Simulation summary

crystal  space group  system  theory  remark  volume [Å³ per atom]  experiment
ordered Mg₀.₂₅Cd₀.₅Zn₀.₂₅S  Pm  -  PBE0-1/3  -  23.1  -
Cs  R3̄m  -  TM  -  111.0  Cs (Im-3m): volume = 110.45 Å³/atom (5 K, diffraction)
cubic perovskite FeSrO₃  Pm3̄m  (110) biaxial strain, ε = -3%  PBEsol  -  10.4  -
SnPd  P6₃/mmc  -  SOGGA  -  19.5  SnPd (Pnma): volume = 18.74 Å³/atom (diffraction)
ordered In₀.₅Al₀.₂₅Ga₀.₂₅S  Cm  -  PET-OMat-S (machine-learned potential)  -  24.9  -
ordered K₀.₅Li₀.₅AlSi  P4mm  -  mBEEF  -  22.9  -
SnPdLu  P6̄2m  -  PBEsol  -  20.3  -
2H-WS2  P63/mmc  +1% biaxial strain in the (0001) plane  r2SCAN+D3(BJ)  -  18.3  unstrained WS2 (P63/mmc): volume = 17.68 Å³/atom (diffraction)
Ni₂Ir₃  C2/m  -  HSE06  -  12.6  -
CdCaK₂Sb₂  P4̄m2  under uniaxial strain of -1.2% in the [100] direction  HSE06  -  34.8  -
Ga₂STe₂  I4₁md  -  AM05  -  34.3  -
Ba2OsBiO6  R-3  at 1.5 GPa  AM05  not the ground state  15.1  -